Computed values

CuGeSiP3 (Cm) by HSE => atomic volume 19 A^3/atom
Bi2GeTe4 (No. 166) by optB88-vdW => atomic volume 33 A^3/atom [experiment: volume 29.61 Å³/atom (diffraction)]
KYTe2 (R-3m) by r2SCAN+rVV10 => atomic volume 35 A^3/atom
Ag2PbHgSe2S2 (No. 5) by r2SCAN+rVV10 => atomic volume 27 A^3/atom
Bi4CdTe7 (No. 164) by r2SCAN+D4 => atomic volume 34 A^3/atom
La2AlGe3 (No. 44) by r²SCAN => atomic volume 24 A^3/atom
Sr5PbNb36O96 (No. 6) by r²SCAN => atomic volume 13 A^3/atom
NaCuSe2 (Pnnm) by r²SCAN => atomic volume 22 A^3/atom
Pd3Cd (No. 139) by r²SCAN => atomic volume 16 A^3/atom
CaTb2Se4 (No. 10) by r2SCAN+rVV10 => atomic volume 28 A^3/atom
double perovskite LiBa2ReO6 (Fm-3m) by r²SCAN => atomic volume 13 A^3/atom
Y2ScNi (No. 62) by GGA-PBEsol => atomic volume 23 A^3/atom
orthorhombic BiSbSe3 (No. 62) by r2SCAN+D4 => atomic volume 28 A^3/atom
MgRh2In (No. 225), spin-paired calculation by r²SCAN => atomic volume 16 A^3/atom
TiMoB2 (No. 38) by r2SCAN+rVV10 => atomic volume 10 A^3/atom
CdSiAsP (No. 24) by r²SCAN => atomic volume 23 A^3/atom